Computed values

The (100) surface plane of Fe-Pt-Ni compound Fe₃PtNi₂ (Pmma) (3.6 Å film) was studied in PBEsol, where its average nearest-neighbor distance ⟨dNN⟩ equals 2.402 angstrom, its height difference between the highest and lowest nuclei in the film equals 1.995 angstrom and its minimum atomic pair distance r_min equals 2.335 angstrom.
LaSi (Cmcm) was studied in r²SCAN+D3(BJ), where its average volume per atom equals 25 Å3/atom. In experiments on LaSi (Pnma), the volume is 25.16 Å³/atom (diffraction).
Within r²SCAN+rVV10, the (110) surface plane of Fe-Ni compound FeNi₅ (P4/mmm) (5.2 Å film) is found to have a γ_surf of 2.9 J/m2.
Within r2SCAN, Sr₂HgP₂ (strontium mercury phosphide) (Cmc2₁) is found to have an E_f of -1.0 eV/atom.
Within optB88-vdW, Ir substituting for Sb (site 1 of 2) in Ca2Sb2O7 (Imma) (1 in 8) is found to have a M_tot per cell of 2 μ_B and a largest single-site spin moment (m_max) of 1.120 μ_B.
As substituting for S (next to 1 Hf and 2 Ta) in HfTa2Pt2S10 (P-1) (1 in 20) was studied in rev-vdW-DF2 (remark: doubtful: it includes the strain energy of another functional's geometry), where its ΔE_sub equals 1.9 eV.
Within PBEsol, TiTaCo4Ni2 (Pmm2) is found to have an electronic DOS in a window of about ±0.4 eV centered on the Fermi energy of 0.903 states/eV per atom, a spin polarization near the Fermi level of -35.32 % and a largest single-site spin moment (m_max) of 0.868 μ_B.
W replacing Ge in thortveitite-type Sc₂Ge₂O₇ (C2/m) (1 in 6) was studied in optB88-vdW (remark: doubtful: it includes the strain energy of another functional's geometry), where its ΔE_sub equals 0.3 eV.
Within optB88-vdW, MoNbSSe₃ (Pmm2) is found to have an electronic DOS in a window of about ±0.4 eV centered on the Fermi energy of 0.518 states/eV per atom.
A nanosheet of MnS₆F₂ (C2/m) (2 layers) was studied in SOGGA (remark: not the ground state), where its largest single-site spin moment (m_max) equals 4.483 μ_B.
Lu replacing Y in Y₄SiSb₂ (I4̄2d) (1 in 16) was studied in HSE06, where its ΔE_sub equals 0.3 eV.
Within PBEsol, Ba2RhPdGa (P4/nmm) is found to have an electronic DOS in a window of about ±0.4 eV centered on the Fermi energy of 0.457 states/eV per atom.
Within r2SCAN, a sheet of Cu2SnCl6 is found to have a theoretical largest gap near EF of 2.810 eV and a theoretical highest occupied to lowest unoccupied eigenvalue gap of 1.007 eV.
Within HSE12, the (100) surface plane of Pd-Au-Ag compound PdAuAg₄ (C2/m) (17.0 Å film) is found to have an electronic DOS in a window of about ±0.2 eV centered on the Fermi energy of 0.204 states/eV per atom.
SnCa₂SiO₆ (C2/m) was studied in HSE06, where its D_calc equals 4.994 g/cm3, its average nearest-neighbor distance ⟨dNN⟩ equals 1.984 angstrom, its a equals 10.10 angstrom, its b-axis length equals 2.968 angstrom, its lattice parameter c equals 7.166 angstrom and its interaxial angle β in the conventional cell equals 91.29 deg.
CdHg2S3 (Cmc21) was studied in r2SCAN, where its me* equals 0.05 m0.